Calculated properties

1. PdIrGeSi (space group P4mm): vdW-DF2 (remark: doubtful: it includes the strain energy of another functional's geometry) E_f 0.09 eV/atom
2. C2 Nb2 Ta1 W1 (space group P3m1): PBEsol+DMFT largest local d moment surviving at long times in the paramagnet 0.061 μ_B, max. instantaneous d moment 1.685 μ_B, effective mass enhancement 1.045
3. α-CdSO4, pressure: 4 GPa: r2SCAN meta-GGA maximum distance from S to its first-shell neighbors 1.476 Å, ΔV/V_0 -4.765 %
4. Al1 Ir1 Mo4 Nb2 (space group Pm): LDA (VWN) N(E) within ~0.2 eV of E_F 1.157 states/eV per atom
5. N1 O3 Sr2 Ta1 (space group Cmcm), -3.6% (010) biaxial strain: DFT (PBEsol) (remark: doubtful) mean clamped-ion dielectric constant 6.177, static refractive index n(0) averaged over directions 2.485
6. YInGa2N4 (space group I-4): HSE06 hybrid DFT calculated VBM–CBM gap 2.42 eV
7. S1 Te1 W1 (space group R3m), pressure: 3 GPa: DFT-LDA atomic volume 19.5 Å^3/atom
8. SnGeSi2O8 (space group Cmmm): DFT (PBEsol) static dielectric constant ε_0 13.4
9. ordered ScMg0.5Zn0.5 (space group P4/mmm): r2SCAN meta-GGA theoretical density 3.563 g/cc, ⟨d_NN⟩ 2.949 Å, length of lattice vector a 3.394 Å, cell parameter along the c axis 7.267 Å, ⟨d⟩ from the Mg site to its 8 NNs 3.148 Å
10. Ag1 Mg2 Pt1 (space group Fm-3m): r2SCAN meta-GGA E_f -0.58 eV/atom
11. ordered Mg0.4Zn0.6O (space group I4/mmm): r2SCAN meta-GGA atomic volume 9.6 Å^3/atom
12. C1 Cl1 O2 Pb1 (space group C2/m), +2% (010) biaxial strain: MN15 calculated VBM–CBM gap 6.17 eV
13. HfTi2FeOs2Al6 (space group Imm2): MACE-MPA-0 (machine-learned potential) aggregate shear-wave velocity V_S 2.247 km/s, Debye characteristic temperature from elastic data 307.6 K
14. 2H-CuGaO2 (space group P63/mmc): DFT (PBEsol) maximum phonon frequency at Γ (simulation cell) 748.8 1/cm
15. Ca2 O8 Si3 (space group C2/m): SevenNet-0 (machine-learned potential) atomic volume 10.7 Å^3/atom
16. ordered Ge0.5Si0.5C (space group P-6m2), uniaxially strained by +1% along [1-100]: rev-vdW-DF2 calculated VBM–CBM gap 1.40 eV
17. Br1 Ca2 Sb1 (space group P4/mmm): DFT (PBEsol) wavenumber of the lowest-lying optical phonon at the Brillouin zone centre (negative if imaginary) 56.64 1/cm
18. As3 Cd1 Ge1 In2 Sb1 (space group Cm): B3LYP+SOC atomic volume 29.9 Å^3/atom
19. Br3 Cl1 K2 Pd1 (space group Amm2): SevenNet-0 (machine-learned potential) atomic volume 34.6 Å^3/atom
20. ordered Hf0.5Ti0.5RhAs (space group P-4m2): r2SCAN+rVV10 energy relative to the composition-weighted average of TiRhAs and HfRhAs in their F-43m forms 8.362 meV atom⁻¹
21. Mg1 O3 Zn2 (space group Pmn21): DD-PBE0 calculated VBM–CBM gap 3.84 eV; vs experimental value: Mg1 O3 Zn2 (alloy, P63mc): band gap = 3.99 eV (film, optical transmission)
22. Al1 B1 N2 (space group R3m), pressure: 3 GPa: HSE06 hybrid DFT calculated VBM–CBM gap 4.52 eV
23. layered hexagonal MgMoN2, pressure: 6 GPa: DFT (PBEsol) (remark: without LO-TO splitting) highest Γ-point phonon frequency 801 1/cm
24. ordered Cd0.4Zn0.6O (space group R3m): HSE06 hybrid DFT E_f -1.28 eV/atom